Simulation summary

Mg4P2Se (P4/mmm), neutral V_P, pure-element reservoirs, 28-atom supercell; r2SCAN; defect formation energy 0.17 eV
NbMoS3 (niobium molybdenum sulfide) (P21/m); PBE; density of states within about 0.4 eV of the Fermi level 0.410 states/eV per atom
omega-phase titanium; PBE; density of states within about 0.2 eV of the Fermi level 0.977 states/eV per atom; mean Fermi velocity 2.144 10⁵ m/s
Se2S (C2); PBE+D4 (remark: doubtful); hole mass (harmonic mean over directions) 0.303 m_e
A15 Nb3Ga, Cd_Ga, 1 in every 8 substituted; PBEsol; density of states within about 0.4 eV of the Fermi level 1.232 states/eV per atom
ordered Si1.5Ge1.5N4 (Pm), Bi_Ge (site 1 of 3), 1 in every 6 substituted; r2SCAN (remark: doubtful); net spin moment of the cell 1 μB
chalcopyrite cadmium tin diarsenide (I-42d), Al_Cd, 12.5% Al doping; r2SCAN; lattice constant a 6.134 Å; lattice constant c 12.00 Å; mean distance from the doped site to its 4 nearest neighbours 2.495 Å; change in volume per atom -0.595 %
aluminium monoxycarbide (Al2CO) (R3m), (11-20) face, 4.8 Å slab; PBEsol; mean distance to the nearest neighbour 1.853 Å; distance between the film's outermost nuclei 3.550 Å; shortest distance between two atoms 1.800 Å
YLu3O6 (yttrium lutetium oxide) (Cm); PBEsol; hole mass (harmonic mean over directions) 0.880 m_e; highest zone-centre vibration of the computed cell 609.6 cm⁻¹; energy of mixing from Y2O3 and Lu2O3 in the P-3m1 structure 1.252 meV/atom
Sb2Se2Te (R-3m), Sn substituting for Sb, under +3% of biaxial strain in the (0001) plane (on the ordered crystal's own axes), 1 in 14; PBE+D3(BJ) (remark: doubtful); substitution energy -0.26 eV
Sc3AlIn2N6 (scandium aluminum indium nitride) (Cm); HSE06 (remark: doubtful: it includes the strain energy of another functional's geometry); energy of mixing from ScInN2 and ScAlN2 in the Cm structure 35.00 meV/atom
ZrSnTe4 (zirconium tin telluride) (P3m1), neutral V_Te (site 1 of 4), 24-atom simulation cell; PBE; density of states within about 0.4 eV of the Fermi level 0.569 states/eV per atom
layered Li2MnO3 (C2/m), F substituting for O (site 2 of 2), 1 in 18; r2SCAN; theoretical widest gap near the Fermi level 1.113 eV; theoretical gap between filled and empty levels 0.803 eV [observed: undoped Li2MnO3 (C2/m): optical gap 2.03 eV (roughly, at an unstated temperature, from the optical absorption edge)]
MnCoP (manganese cobalt phosphide) (Pnma), (010) face, 5.1 Å slab; PBEsol; mean distance to the nearest neighbour 2.211 Å; distance between the film's outermost nuclei 3.525 Å; shortest distance between two atoms 2.121 Å
MoSSe (P-6m2), neutral V_Mo (next to 6 Se), pure-element reservoirs, 24-atom supercell; PET-MAD-S 1.6+D3(BJ) (machine-learned potential); defect formation energy 5.00 eV
ordered Hf0.5Ti0.5Si2(110) slab (F222), 4.3 Å slab; PBEsol (remark: doubtful); work function 3.77 eV
1T-platinum ditelluride(10-10) slab, 14.0 Å slab; AM05; surface energy 0.68 J/m²
intermetallic La2AuCuAl6 (P4mm); vdW-DF-cx; density of states within about 0.4 eV of the Fermi level 0.292 states/eV per atom
HfSnTeSSe2, 2D sheet; RPBE (remark: doubtful); ionization potential 5.72 eV
copper (Cu), (110)-oriented film, ~8 Å thick; PBE; work function 4.12 eV
RuNi2Si6 (P-3m1); PET-OMat-S (machine-learned potential) (remark: without LO-TO splitting); top optical phonon 366 cm⁻¹
B3AlN4(11-20) slab (P3m1), 5.4 Å slab; PBEsol; ionization potential 5.54 eV
Ga2AlAs2Sb (P3m1); TPSS (remark: doubtful: it includes the strain energy of another functional's geometry); energy of formation -0.27 eV per atom
Be2PI (R3m); r²SCAN+D3(BJ)-ATM; theoretical band gap 1.62 eV